Calculated properties

Calculations on AgNiO2 (space group C2/m) with LDA yield a density of states within about 0.4 eV of the Fermi energy of 0.637 states/eV per atom.
With DD-r²SCANH, we obtain for cristobalite-type PNO (space group I2_12_12_1) (under biaxial strain of +1% in the (010) plane) a computed energy band gap of 8.52 eV.
With r²SCAN-L, we obtain for MnIrCoGe (space group F-43m) (pressurized to 6 GPa) a net spin moment of 1.25 Bohr magnetons per atom.
Calculations on AgPdZn2 (space group P4/mmm) with HSE06 yield a computed energy band gap of 0.00 eV.
Calculations on L12 Pt3Ag ([110] axis strained uniaxially by +1%) with EAM (force field) (remark: without LO-TO splitting) yield an ω_max(Γ) of 189 1/cm.
With r2SCAN, we obtain for LiSb3O4I2 (space group Amm2) (remark: without LO-TO splitting) an ω_max(Γ) of 520 1/cm.
With PBEsol+DMFT, we obtain for RuSi (space group F-43m) a largest persistent d-electron local moment in the paramagnet of 0.000 μB and a maximum instantaneous local moment of a d shell of 1.399 μB.
With PET-OMat-S (machine-learned potential), we obtain for TaNb3CN (space group Cm) a wavenumber of the lowest-lying optical phonon at the Brillouin zone centre (negative if imaginary) of 132.5 1/cm.
Calculations on ZnV2O6 (space group Amm2) (pressurized to 8 GPa) with HSEsol yield a computed energy band gap of 3.16 eV. When ZnV2O6 (C2/m) at ambient pressure is measured, the band gap is 2.09 eV (powder, diffuse reflectance).
Calculations on Au2Al2SSe3 (space group C2) with PET-OMAD-S+D3(BJ) (machine-learned potential) (remark: without LO-TO splitting) yield an ω_max(Γ) of 392 1/cm.
Calculations on AgLiIn2Se4 (space group I-4) (lattice fixed to that of NaLiIn2Se4) with r2SCAN yield a mean NN distance of 2.639 Å and a mean bond length between the Ag site and its 4 nearest neighbours of 2.713 Å.
Calculations on Ag3Al2GaSe6 (space group P31m) with r2SCAN yield a ΔH_f of -0.56 eV per atom.
Calculations on Ca2AgCd (space group P4/mmm) with PBEsol yield an elastic stiffness coefficient c33 of 52.62 GPa, an elastic stiffness coefficient c44 of 26.66 GPa, a polarization-averaged intraband plasma energy of 5.965 eV, an unscreened plasma energy in the basal plane of 6.043 eV, an intraband plasma frequency ω_p (E ∥ c) of 5.806 eV and a mean ρ_0 × λ over crystal directions of 10.39 10⁻¹⁶ Ω m².
With RPA@r²SCAN, we obtain for Hf3TaN (space group Pm-3m) a ΔH_f of -0.69 eV per atom.
With WC, we obtain for CsGeI3 (space group R3m) a computed energy band gap of 0.37 eV. Experiment gives it a band gap of 1.6 eV.
With HSE06, we obtain for BaLa2Ru (space group R3m) a density of states within about 0.2 eV of the Fermi energy of 0.614 states/eV per atom and a mean Fermi speed of 3.022 10⁵ m/s.
With MACE-MPA-0 (machine-learned potential), we obtain for SrCu3S2O2 (space group Amm2) a volume per atom of 17.8 Å³/atom.
With r2SCAN, we obtain for L12 NbRu3 (space group Pm-3m) (+2% uniaxial strain along [001]) a volume per atom of 14.6 Å³/atom.
With PBEsol, we obtain for LaPtCuGa (space group R3m) a ΔH_f of -0.66 eV per atom.
With r2SCAN, we obtain for SrClBr (space group P4/nmm) a volume per atom of 31.1 Å³/atom.
With PET-MAD-S 1.6 (machine-learned potential), we obtain for NaZrS2 (space group R-3m) a ΔH_f of -1.77 eV per atom.
Calculations on PtPd3 (space group P-6m2) with r2SCAN yield a density of states within about 0.2 eV of the Fermi energy of 1.947 states/eV per atom, a mean Fermi speed of 2.621 10⁵ m/s, a polarization-averaged intraband plasma energy of 5.870 eV, an unscreened plasma energy in the basal plane of 6.576 eV, an intraband plasma frequency ω_p (E ∥ c) of 4.106 eV and a mean ρ_0 × λ over crystal directions of 5.056 10⁻¹⁶ Ω m².
With non-SCC DFTB (tight binding), we obtain for SiO2 (space group Ibam) ([100] axis strained uniaxially by -3.6%) a strain energy of 2.501 meV atom⁻¹ and a uniaxial stress σ (positive in tension) of -1.739 GPa.
With r2SCAN, we obtain for Sc3Zr3Ru3CuPt2 (space group Imm2) a density of states within about 0.4 eV of the Fermi energy of 0.545 states/eV per atom, a Voigt–Reuss–Hill shear modulus of 50.87 GPa, a Hill-averaged Young's modulus of 138.0 GPa, a maximum phonon frequency at Γ (simulation cell) of 274.2 1/cm, an enthalpy of mixing ΔH_mix from the F-43m end members ScZrRuPt and ScZrRuCu of -15.41 meV atom⁻¹ and a Voigt-Reuss-Hill Poisson ratio ν_VRH of 0.357.